First-principles data

With GGA-PBEsol, we obtain for tetragonal OsTaBa2O6 (P4/mmm) (remark: doubtful) a largest local spin magnetic moment μ_spin of 0.259 μ_B.
Calculations on orthorhombic Zn7CuO8 (Amm2) with r²SCAN yield a largest local spin magnetic moment μ_spin of 0.641 μ_B.
With DFT-LDA, we obtain for hexagonal VAlO2Se2 (P-6m2) (under an applied pressure of 2 GPa) a largest local spin magnetic moment μ_spin of 0.362 μ_B.
Calculations on spinel FeCr2S4 (Fd-3m) with GGA-PBEsol yield a largest local spin magnetic moment μ_spin of 3.015 μ_B. Measurements on FeCr2S4 (Fd-3m) find an ordered moment of 4.2 μB (powder, for Fe, neutron diffraction).
Calculations on α-ferrous sulfate (-2.4% axial strain in the [100] direction) with PBE+U yield a largest local spin magnetic moment μ_spin of 3.618 μ_B. In experiments on unstrained FeSO4 (orthorhombic, Cmcm), the ordered moment is 4.1 μB (for Fe, 4.2 K).
With r²SCAN, we obtain for orthorhombic NiLa2O4 (Fmmm) (shear strain of +4.5% between the [110] and [001] directions) a largest local spin magnetic moment μ_spin of 1.504 μ_B. Measurements on unstrained NiLa2O4 (P42/ncm) find an ordered moment of 1.7 μB (for Ni, roughly).
With r²SCAN, we obtain for orthorhombic Co3Fe2Mn (Cmmm) a largest local spin magnetic moment μ_spin of 3.338 μ_B.
With PBE+U, we obtain for monoclinic VAg2O3F (C2/c) a largest local spin magnetic moment μ_spin of 0.000 μ_B.
With WC, we obtain for LiVF3 (R-3) (+0.5% biaxial strain in the (0001) plane) a largest local spin magnetic moment μ_spin of 2.273 μ_B.
Calculations on a sheet of VSeTe (+3% uniaxial strain along a shortest lattice vector) with GGA-PBEsol yield a largest local spin magnetic moment μ_spin of 1.021 μ_B.
With PBE0, we obtain for HfV3O8 (Pm) a largest local spin magnetic moment μ_spin of 0.792 μ_B.
Calculations on tetragonal ZnInMn6N2 (P4/mmm) (at the lattice parameters of Mn6AgZnN2) with DFT-LDA (remark: doubtful) yield a largest local spin magnetic moment μ_spin of 1.083 μ_B. As measured, unstrained ZnInMn6N2 (alloy, Pm-3m) has an ordered moment of 2.49 μB (for Mn, 10 K, neutron powder diffraction).
Calculations on cubic cesium manganese fluoride (Pm-3m) with DFT-LDA (remark: not the ground state) yield a largest local spin magnetic moment μ_spin of 4.434 μ_B. As measured, it has an ordered moment of 4.77 μB (for Mn, 10 K, neutron powder diffraction).
Calculations on CrNbF6 (I4/mmm) with PBE+U yield a largest local spin magnetic moment μ_spin of 3.603 μ_B.
Calculations on a nanosheet of manganese(III) chloride with GGA-PBEsol yield a largest local spin magnetic moment μ_spin of 3.667 μ_B.
With PBE+U, we obtain for Ba6EuF12Cl2 (P-6) a largest local spin magnetic moment μ_spin of 6.740 μ_B.